Formula, Space group, Case, Theory, Remark, Result, experimental value
chromium trioxide (CrO3), Ama2, "(001) biaxial strain, ε = -2.4%", HSE06 hybrid DFT, -, calculated band gap 3.30 eV, unstrained CrO3 (Ama2): optical gap 2.0 eV
Sr2HfTaO6, I4/m, -, r2SCAN meta-GGA, doubtful: it includes the strain energy of another functional's geometry, formation energy -3.36 eV per atom, -
HfZrO4, Cmmm, -, MACE-MPA-0 (machine-learned potential), -, formation energy -3.59 eV per atom, -
rutile germanium dioxide, -, uniaxially strained by -3.6% along [001], rigid-ion Morse (force field), -, lowest optical phonon at the zone centre (negative if imaginary) 234.7 cm⁻¹, -
TaVN2, P3m1, -, SCAN, -, density of states within about 0.4 eV of the Fermi level 0.542 states/eV per atom, -
ordered Li3SCl0.5I0.5, P4/mmm, -, GGA-PBE, doubtful, electron effective mass 0.39 electron masses, -
HfWB, P3m1, on the lattice of HfWC, PET-OMat-S (machine-learned potential), -, bulk modulus 234 GPa, -
ordered CuInS0.5Se1.5, C2, -, PET-MAD-S 1.6 (machine-learned potential), without LO-TO splitting, highest zone-center phonon 290 cm⁻¹, -
lanthanum oxyselenide (La2O2Se), P-3m1, -, WC, -, volume 20.2 Å³ per atom, volume 20.44 Å³/atom (diffraction)
Pb2HfSnO6, C2/m, -, DFT-LDA, -, hole mass (harmonic mean over directions) 0.937 m_e; shear modulus (Hill average) 77.05 GPa; Young's modulus (Hill average) 202.2 GPa; Poisson's ratio (Hill average) 0.312; longitudinal speed of sound in a polycrystal 5.275 km/s, -
LuMn4Al8, I4/mmm, -, WC, -, density of states within about 0.4 eV of the Fermi level 0.659 states/eV per atom, -
MnFeGe4, I422, "+2% biaxial strain in (100), no Poisson relaxation", GGA-PBEsol, -, magnetic moment 0.44 μB per atom, -